Crystal & Space group & Theory & Remark & Result & observed \\
\hline
CsPaO$_{3}$ (cesium protactinium oxide) & Pm$\bar{3}$m & HSE06 & - & calculated direct gap E$_{g}$^dir 4.93 eV; calculated SOC-corrected band gap 4.04 eV & - \\
Ga$_{2}$Al$_{4}$O$_{9}$ (gallium aluminum oxide) & P$\bar{3}$c1 & HSE06 & - & calculated direct gap E$_{g}$^dir 6.68 eV & - \\
SbAsTeSe$_{2}$ & R3m & HSE06 & - & calculated direct gap E$_{g}$^dir 0.48 eV; calculated SOC-corrected band gap 0.32 eV & - \\
uranyl divanadate & P2$_{1}$/c & HSE06 & - & calculated direct gap E$_{g}$^dir 4.39 eV; ρ 4.93 g cm⁻³; formation energy with respect to competing phases -10 meV/atom & U2V2O11 (monoclinic): density = 5.6 g/cm³ (experimental density) \\
magnesium orthogermanate & I4/mmm & HSE06 & - & calculated direct gap E$_{g}$^dir 4.95 eV; calculated SOC-corrected band gap 4.33 eV & Mg2GeO4 (spinel, Fd-3m): optical gap = 5.1 eV (film, spectroscopic ellipsometry) \\
CdAl$_{2}$SnAs$_{4}$ (cadmium aluminum tin arsenide) & I$\bar{4}$2m & HSE06+D3 & - & calculated direct gap E$_{g}$^dir 1.65 eV; calculated SOC-corrected band gap 1.54 eV; ρ 4.97 g cm⁻³; formation energy with respect to competing phases 14 meV/atom & - \\
NiFeS$_{4}$ (nickel iron sulfide) & P2$_{1}$/c & r²SCAN & - & calculated direct gap E$_{g}$^dir 0.91 eV & - \\
zircon-type dysprosium vanadate & - & HSE06 & 4f levels left out & calculated direct gap E$_{g}$^dir 4.49 eV & band gap = 3.65 eV (powder, diffuse reflectance) \\
NaPaO$_{3}$ (sodium protactinium oxide) & Pnma & HSE06 & - & calculated direct gap E$_{g}$^dir 5.10 eV & - \\
platinum(II) sulfide & P4$_{2}$/m & HSE06 & - & calculated direct gap E$_{g}$^dir 1.36 eV & PtS (tetragonal, B17, P42/mmc): band gap = 0.64 eV (polycrystal, thermal gap, p-type) \\
erbium stannate pyrochlore & - & HSE06 & 4f levels left out & calculated direct gap E$_{g}$^dir 4.52 eV & - \\
aluminum arsenite & Pnma & HSE06 & - & calculated direct gap E$_{g}$^dir 5.00 eV; calculated SOC-corrected band gap 4.89 eV; ρ 5.08 g cm⁻³; formation energy with respect to competing phases 277 meV/atom & - \\
Rb$_{2}$Te$_{2}$ (rubidium telluride) & P$\bar{6}$2m & HSE06 & - & calculated direct gap E$_{g}$^dir 1.75 eV; calculated SOC-corrected band gap 0.95 eV & - \\
tetragonal strontium bismuth tantalate & - & HSE06 & - & calculated direct gap E$_{g}$^dir 4.14 eV; calculated SOC-corrected band gap 3.17 eV & SrBi2Ta2O9 (Cmc21): band gap = 3.94 eV (photoconductivity) \\
Cd3ZnTe4 & R3m & HSE06 & - & calculated direct gap E$_{g}$^dir 1.57 eV; calculated SOC-corrected band gap 1.26 eV & - \\
SrCrZr$_{7}$O$_{16}$ (strontium chromium zirconium oxide) & P1 & r2SCAN0 & - & calculated direct gap E$_{g}$^dir 5.30 eV; ρ 5.49 g cm⁻³; formation energy with respect to competing phases 56 meV/atom & - \\
Ba$_{5}$OS$_{4}$ & I4 & HSE06 & - & calculated direct gap E$_{g}$^dir 3.32 eV; calculated SOC-corrected band gap 3.18 eV & - \\
Ba2Ti3O8 & C2/m & HSE06 & - & calculated direct gap E$_{g}$^dir 4.37 eV & - \\
aluminum tantalate & C2/m & HSE06 & - & calculated direct gap E$_{g}$^dir 6.12 eV; calculated SOC-corrected band gap 5.78 eV & - \\
zinc orthotitanate & C2/m & HSE06 & - & calculated direct gap E$_{g}$^dir 4.02 eV; ρ 4.95 g cm⁻³; formation energy with respect to competing phases 79 meV/atom & Zn2TiO4 (cubic inverse spinel, Fd-3m): optical gap = 3.56 eV (direct Tauc plot, phase assigned within multiphase powder, diffuse reflectance Tauc plot); Zn2TiO4 (spinel, Fd-3m): density = 5.12 g/cm³ \\
aluminum selenide & Cc & HSE06 & - & calculated direct gap E$_{g}$^dir 2.95 eV & band gap = 3.1 eV (α, monoclinic) \\
Sr2NiMoO6 & I4/m & PBE0 & - & calculated direct gap E$_{g}$^dir 4.33 eV; calculated SOC-corrected band gap 4.32 eV; ρ 5.84 g cm⁻³; formation energy with respect to competing phases -6 meV/atom & Sr2NiMoO6 (I4/m): band gap = 2.1 eV (nanostructure, optical absorption) \\
stannite Ag2ZnSiSe4 & I-42m & HSE06 & - & calculated direct gap E$_{g}$^dir 1.51 eV; calculated SOC-corrected band gap 1.43 eV & - \\
K6Ti2O7 & P21/c & HSE06 & - & calculated direct gap E$_{g}$^dir 5.04 eV & - \\